Simulation summary

r²SCAN+D4 predicts that Hg5Al2Cl8 (P-1) has a volume per atom of 28.6 Å3/atom.
r2SCAN predicts that silver tetrachloroaurate (AgAuCl4) (C2/c, monoclinic) has a volume per atom of 26.4 Å3/atom. As measured, it has a volume of 24.88 Å³/atom (diffraction).
r²SCAN+rVV10 predicts that CuBa2O2Cl (R-3m, rhombohedral) has a volume per atom of 24.6 Å3/atom. When it is measured, the volume is 24.99 Å³/atom (diffraction).
r2SCAN gives Li7N2Cl (C2/m, monoclinic) a volume per atom of 11.3 Å3/atom.
r2SCAN gives NiFe2S4 (Imma) a volume per atom of 16.9 Å3/atom.
r2SCAN gives BaSbO3 (R-3) a volume per atom of 15.3 Å3/atom.
PBE predicts that BaGd3O4N (Cmc21) has a volume per atom of 16.5 Å3/atom.
rev-vdW-DF2 gives ZnGe3As2 (I-4m2, tetragonal) a volume per atom of 23.3 Å3/atom.
r²SCAN+rVV10 predicts that β-MgAgSb (P4/nmm) has a volume per atom of 21.9 Å3/atom. Measurements on MgAgSb (I-4c2) find a volume of 22.27 Å³/atom (diffraction).
r2SCAN gives the lanthanum platinum germanide La3Pt2Ge5 (Cmcm, orthorhombic) a volume per atom of 22.5 Å3/atom.
PBE predicts that the nickel aluminum germanide Ni2AlGe (Fm-3m, cubic) has a volume per atom of 12.4 Å3/atom.
PBE predicts that the silver lanthanum oxide AgLaO3 (Pbcm, orthorhombic) has a volume per atom of 15.3 Å3/atom.
r2SCAN predicts that the lithium titanium tungsten oxide Li2TiWO6 (R3, rhombohedral) has a volume per atom of 10.0 Å3/atom.
PBE gives the strontium gold oxide SrAu2O2 (I41/amd, tetragonal) a volume per atom of 18.2 Å3/atom.
r²SCAN+rVV10 gives the rubidium scandium chloride RbScCl3 (P63/mmc, hexagonal) a volume per atom of 26.2 Å3/atom.
PBE gives the sodium barium manganese hydride NaBa2MnH6 (Fm-3m, cubic) a volume per atom of 13.1 Å3/atom.
r2SCAN predicts that TiMn6Ir6 (Cmmm) has a volume per atom of 14.1 Å3/atom.
r²SCAN+rVV10 gives the cesium indium tin telluride CsInSn2Te6 (P1, triclinic) a volume per atom of 39.3 Å3/atom.
r2SCAN gives the Cs-Cd-Bi compound CsCd4Bi3 (P4/mmm, tetragonal) (nonmagnetic calculation) a volume per atom of 34.3 Å3/atom.
optB86b-vdW gives HoLuO3 (R32) a volume per atom of 14.0 Å3/atom.
r2SCAN predicts that magnesium boronitride (Mg3BN3) (P-6m2, hexagonal) has a volume per atom of 12.4 Å3/atom. In experiments on Mg3BN3 (P63/mmc), the volume is 12.46 Å³/atom (diffraction).
PBE gives Mg7Si2Te3 (Imm2, orthorhombic) a volume per atom of 28.3 Å3/atom.
HSE06 gives zinc pyrosulfate (ZnS2O7) (P1, triclinic) a volume per atom of 14.3 Å3/atom.
r²SCAN+rVV10 gives Hf3N3SeCl (R3m, rhombohedral) a volume per atom of 15.6 Å3/atom.